| Formula | Space group | Functional | Remark | Magnetic moment per atom [μB per atom] | experiment |
|---|---|---|---|---|---|
| Rh5Ir3 | P4/mmm | DFT (r2SCAN) | - | 0.00 | - |
| hexagonal zirconium(II) oxide | - | DFT (r2SCAN) | - | 0.00 | - |
| Co2Sn3S3 | R-3 | DFT (r2SCAN) | - | 0.00 | - |
| strontium pyroniobate | Fd-3m | DFT (r2SCAN) | - | 0.00 | - |
| SrNi5P2 | Immm | DFT (r2SCAN) | the magnetic order is undecided | 0.05 | - |
| lanthanum monosilicide | Cmcm | DFT (r2SCAN) | - | 0.00 | - |
| titanium monoarsenide | P63/mmc | DFT (r2SCAN) | - | 0.00 | - |
| Ta2Cu | I4/mcm | r2SCAN+rVV10 | - | 0.00 | - |
| TiAl3-type Pd3In | I4/mmm | DFT (r2SCAN) | - | 0.00 | - |
| SrTa2Sb2O9 | Fmm2 | DFT (PBEsol) | - | 0.00 | - |
| HfZrC | Imma | DFT (r2SCAN) | - | 0.00 | - |
| Cu2HfIn | Fm-3m | DFT (r2SCAN) | - | 0.00 | - |
| Heusler Fe2MnGe | - | revTPSS | - | 0.00 | Fe2MnGe (hexagonal DO19, P63/mmc): saturation moment per atom 1.255 μB (5 K, vibrating sample magnetometry) |
| Ti6ZnIn | P-6m2 | DFT (r2SCAN) | - | 0.00 | - |
| Mg2ZnO3 | Immm | DFT (r2SCAN) | - | 0.00 | - |
| L12 ScGa3 | Pm-3m | DFT (r2SCAN) | - | 0.00 | - |
| HfFeAl | Amm2 | DFT (r2SCAN) | the magnetic order is undecided | 0.00 | - |
| CdBeS2 | I-42d | DFT (r2SCAN) | - | 0.00 | - |
| thallium indium sulfide | R-3m | DFT (r2SCAN) | - | 0.00 | - |
| ZnGaPS | R3m | r2SCAN+rVV10 | - | 0.00 | - |
| Y2Hf2N3 | R-3m | DFT (r2SCAN) | the magnetic order is undecided | 0.07 | - |
| SrPt2Bi2 | P21/m | r2SCAN+rVV10 | - | 0.00 | - |
| LaY2Au3 | Cmmm | DFT (r2SCAN) | - | 0.00 | - |
| Y4Ti3SnO14 | R-3m | DFT (r2SCAN) | - | 0.00 | - |
| Y2Zn5Si | Cmcm | DFT (r2SCAN) | - | 0.00 | - |
| ZrPdAu2 | Pmmn | DFT (r2SCAN) | - | 0.00 | - |
| Zr6Cu16Al7 | Fm-3m | DFT (r2SCAN) | - | 0.00 | - |
| Fe4Pt | I4/m | DFT (r2SCAN) | - | 2.38 | - |
| BaSrPb6 | R3m | DFT (r2SCAN) | - | 0.00 | - |
| Cr2Mn3Ga | P-3m1 | DFT (r2SCAN) | - | 0.78 | - |
| Sc4AlN3 | P63/mmc | DFT (r2SCAN) | - | 0.00 | - |
| GaSiO3 | P-31m | DFT (r2SCAN) | - | 0.00 | - |